compound	space group	system	observed	method	remark	result
zinc blende ZnO	-	substitutional mercury impurity at the zinc site, 1-in-16 replacement	-	r2SCAN+D4	doubtful: it includes the strain energy of another functional's geometry	substitution energy 3.13 eV
ordered Hf0.6Zr0.4C	C2/m, #12	substitutional scandium impurity at the hafnium site (site 2 of 2), 1-in-9 replacement	-	GGA-PBE	-	DOS within ~0.4 eV of E_F 0.170 states/eV per atom
1T-SSeSn	-	2D sheet, number of layers: 1	-	HSE06@PBE	doubtful	electron affinity 5.18 eV
ordered GaP0.5As0.5	P3m1, #156	(11-20)-oriented surface, 5.9 Å thick	-	LDA	-	ionization potential 5.58 eV
2H-WS2	P63/mmc	-	volume = 17.68 Å³/atom (diffraction)	LDA	-	average volume per atom 17.2 Å3/atom
CaV2O6 (calcium metavanadate)	C2/m, #12	(0 1 0)-oriented surface, 3.7 Å thick	-	GGA-PBE	-	surface energy 0.34 J/m²
Sr4ZrTi3O12	Im-3m	-	-	LDA	doubtful: it includes the strain energy of another functional's geometry	formation energy referenced to the Pm-3m phases of SrTiO3 and SrZrO3 12.92 meV per atom
beta1-AlCu3	-	(1 1 0)-oriented surface, 4.1 Å thick	-	PET-MAD-S 1.6 (machine-learned potential)	-	surface energy 1.61 J/m²
ZrTiPt2Si2	Pmn21	(100) surface, 5.8 Å film	-	LDA	-	E_vac − E_F 4.40 eV
ZrNiSi2 (zirconium nickel silicide)	Pmn21, #31	(1 0 0)-oriented surface, 7.7 Å thick	-	GGA-PBE	doubtful: it includes the strain energy of another functional's geometry	surface energy 1.30 J/m²
ordered Hf0.5Zr0.5STe	Pm, #6	neutral zirconium vacancy, 24 atoms per supercell	-	rev-vdW-DF2	-	DOS within ~0.4 eV of E_F 0.353 states/eV per atom
Mo2S4Se2W	Cm, #8	-	-	HSE06@PBE	-	calculated minimum direct band gap 1.972 eV